Computed values

compound & space group & case & method & remark & result & measured \\
\hline
intermetallic Mg₆NiPtPd₄ & I4/mmm & - & MACE-MPA-0 (machine-learned potential) & doubtful: it relaxed to a cell whose proportions differ from the given one's by over 8% & arithmetic mean of the Voigt and Reuss shear moduli 33.98 GPa; Hill-averaged Young's modulus 90.85 GPa; highest Γ-point phonon frequency of the simulation cell 283.5 cm-1; mixing enthalpy with respect to P4/mmm Mg₃PtPd₂ and P4/mmm Mg₃NiPd₂ -8.157 meV atom⁻¹; ν_H 0.337; longitudinal sound velocity v_l (polycrystalline) 4.361 km/s & - \\
Ba₂CaMgZn₂Se₆ & C2/m & - & DFT-PBEsol & - & harmonic average of the effective mass of holes over crystal directions 0.437 mₑ; arithmetic mean of the Voigt and Reuss shear moduli 18.64 GPa; Hill-averaged Young's modulus 47.27 GPa; highest Γ-point phonon frequency of the simulation cell 255.7 cm-1; ν_H 0.268; longitudinal sound velocity v_l (polycrystalline) 3.385 km/s & - \\
CaZn₃Te₄ (calcium zinc telluride) & P-4m2 & - & DFT-r2SCAN & - & harmonic average of the effective mass of holes over crystal directions 0.715 mₑ & - \\
calcium metavanadate & C2/m & - & DFT-PBEsol & - & volumetric mass density 3.019 g/cm3; mean distance to the closest neighbouring atom 1.777 Å; b-axis lattice constant 3.621 Å; c 7.172 Å; average distance from the Ca site to its 4 nearest neighbors 2.328 Å & a = 10.049, b = 3.671, c = 7.033 Å (powder XRD, on the paper's own axes) \\
ordered Cd₀.₅Mg₀.₅S₀.₅Te₀.₅ & Pmm2 & - & TPSS & - & E_form -0.82 eV per atom & - \\
intermetallic MgNiIn & I4mm & in the unit cell of MgPtIn & WC & - & density of states within about 0.2 eV of the Fermi energy 0.455 states/eV per atom; average Fermi velocity 6.093 10⁵ m/s & - \\
intermetallic Y₄AuZn₂Al & R-3m & - & vdW-DF-C09 & doubtful: it includes the strain energy of another functional's geometry & E_form -0.50 eV per atom & - \\
TaIrCoAl & R3m & -3% biaxial strain in the (110) plane & DFT-PBEsol & - & highest Γ-point phonon frequency of the simulation cell 350.0 cm-1; largest atomic spin magnetic moment 1.200 Bohr magnetons; ΔE vs. the undeformed cell 32.94 meV atom⁻¹; mean in-plane normal stress in the tension-positive convention -13.07 GPa & - \\